Computed values

At the SevenNet-0 (machine-learned potential) level, Ni₃SeO₆ (R3) (remark: not the ground state) shows a Voigt–Reuss–Hill shear modulus of 68.90 GPa, a Hill-averaged Young's modulus of 179.7 GPa, an elastic stiffness coefficient c11 of 264.5 GPa, an elastic stiffness coefficient c12 of 131.8 GPa, an elastic stiffness coefficient c13 of 92.02 GPa and an elastic stiffness coefficient c33 of 228.0 GPa.
At the PET-OMat-S (machine-learned potential) level, TaVO₄ (I4₁md) shows a cell volume per atom of 11.5 Å³ per atom.
According to LDA+SOC, HfZrN2 (P-6m2) (-3.6% biaxial strain in the (0001) plane) has a DOS near EF (about ±0.2 eV) of 0.290 states/eV per atom.
According to MACE-MPA-0+D3(BJ) (machine-learned potential), CaMgPCl (R3m) has a lowest zone-center optical phonon frequency (negative if imaginary) of 108.9 1/cm.
According to DFT-LDA, GePbCSn (R3m) has a formation energy per atom of 0.86 eV atom⁻¹.
According to optB88-vdW, VCr7N8 (P3m1) (remark: doubtful: it includes the strain energy of another functional's geometry) has a formation energy per atom of -0.98 eV atom⁻¹.
At the GGA-PBE level, PdNiSi₂ (P2₁/m) shows a DOS near EF (about ±0.2 eV) of 0.328 states/eV per atom.
According to GGA-PBE, WNb₂ (P3̄m1) has a DOS near EF (about ±0.2 eV) of 0.947 states/eV per atom and an avg. Fermi velocity vF of 4.801 10⁵ m/s.
At the GGA-PBEsol level, ordered Hf₀.₇₅Zr₀.₂₅O₂ (Pmm2) (biaxially strained by -1.5% in the (010) plane) shows a cell volume per atom of 10.8 Å³ per atom.
According to GGA-PBE, GePb₃ (P4̄m2) has a lowest zone-center optical phonon frequency (negative if imaginary) of 11.29 1/cm.
At the DFT-LDA level, a sheet of SbVSe4 shows a DOS near EF (about ±0.2 eV) of 0.487 states/eV per atom and a maximum local spin moment of 0.000 Bohr magnetons.
According to PBE+D3(BJ), ordered GaTe₀.₅Se₀.₅ (R3m) (uniaxial strain ε = +0.75% along [11̄00]) has a cell volume per atom of 27.3 Å³ per atom.
At the MACE-MPA-0+D3(BJ) (machine-learned potential) level, BaAl2HfO6 (R32) shows a lowest zone-center optical phonon frequency (negative if imaginary) of -237.4 1/cm.
According to GFN1-xTB (tight binding), ordered Si₀.₅Ge₀.₅ (R3̄m) (biaxially strained by -1% in the (112̄0) plane) has an energy relative to the unstrained structure of 2.192 meV/atom and a ⟨σ∥⟩ (tension positive) of -1.517 GPa.
According to rev-vdW-DF2, ZrRuP (P6̄2m) (with the lattice vectors of TiRuP) has a DOS near EF (about ±0.2 eV) of 0.599 states/eV per atom.
At the GGA-PBE level, Sn₂CdSeTe₂ (P3m1) (with the lattice vectors of Sn₂GeSeTe₂) shows an elastic stiffness coefficient c11 of 50.78 GPa, an elastic stiffness coefficient c12 of 29.72 GPa, an elastic stiffness coefficient c13 of 8.62 GPa, an elastic stiffness coefficient c33 of 14.97 GPa and an elastic stiffness coefficient c44 of -12.26 GPa.
According to GGA-PBEsol, ReO₃ (P6₃22) (biaxially strained by +1.5% in the (0001) plane) has a unit-cell parameter a of 4.920 Å, a c lattice constant of 4.398 Å, a D_calc of 8.436 g/cc, a mean nearest-neighbour distance of 1.894 Å, a shortest Re–neighbor distance in the first coordination shell of 1.894 Å and a first-shell Re bond distance (max.) of 1.894 Å. In experiments on unstrained ReO3 (P6322), a = 4.85, c = 4.48 Å (powder X-ray diffraction). In experiments on unstrained ReO3 (Pm-3m), the density is 7.43 g/cm³.
According to revTPSS, cubic PbTiO₃ (remark: doubtful) has a CBM effective mass of 0.66 m₀.
According to GGA-PBE, PbSiGe₂ (P3m1) has a unit-cell parameter a of 4.199 Å, a c lattice constant of 7.090 Å, a D_calc of 5.838 g/cc, a mean nearest-neighbour distance of 2.517 Å, a shortest Pb–neighbor distance in the first coordination shell of 2.687 Å and a first-shell Pb bond distance (max.) of 2.785 Å.
According to GGA-PBEsol, K2WAgBr6 (Fm-3m) has a formation energy per atom of -0.85 eV atom⁻¹.
According to BLYP, alpha-MoB2 (P6/mmm) (remark: without LO-TO splitting) has an ω_max(Γ) of 797 1/cm.
At the GGA-PBE level, Ga₃PAs₂ (P3m1) (biaxially strained by +1% in the (0001) plane) shows a calculated Eg^dir of 0.440 eV.
According to MACE-MPA-0 (machine-learned potential), Cd2InPO2 (I4/mmm) has a cell volume per atom of 17.8 Å³ per atom.
At the r2SCAN0 level, ScAl₃O₆ (R3̄) shows a calculated band gap of 8.23 eV.
According to PET-OMat-S (machine-learned potential), AuGaS₂ (R3̄m) has an elastic stiffness coefficient c11 of 80.64 GPa, an elastic stiffness coefficient c12 of 36.01 GPa, an elastic stiffness coefficient c13 of 44.92 GPa, an elastic stiffness coefficient c33 of 275.7 GPa, an elastic stiffness coefficient c44 of -3.19 GPa and an ω_max(Γ) of the simulation cell of 415.0 1/cm.
According to r²SCAN, Pb₃Ge₅ (Cm) (remark: doubtful: it includes the strain energy of another functional's geometry) has a formation energy per atom of 0.24 eV atom⁻¹.
According to MS2, W₂Ti₂Si₃Ge (Pmm2) has a formation energy per atom of -0.20 eV atom⁻¹.
At the GGA-PBE level, rock-salt NbC (Fm3̄m) (remark: without LO-TO splitting) shows an ω_max(Γ) of 521 1/cm. In the lab, it shows a zone-centre TO phonon of 17 THz (zone-centre optical mode, TO and LO not distinguished).
At the rSCAN level, SnGe4Se5 (R3m) (remark: doubtful: it relaxed to a cell whose proportions differ from the given one's by over 8%) shows a cell volume per atom of 24.6 Å³ per atom.
According to r²SCAN, TaNbO₅ (P2/m) has a shortest Nb–neighbor distance in the first coordination shell of 1.923 Å and a first-shell Nb bond distance (max.) of 2.094 Å.
According to vdW-DF-cx, Li₂CuMn₃O₈ (R3m) has a magnetization M of 0.57 μB per atom.
According to DFT-LDA, PtNiS₂ (R3m) has a DOS near EF (about ±0.2 eV) of 0.558 states/eV per atom and an avg. Fermi velocity vF of 5.079 10⁵ m/s.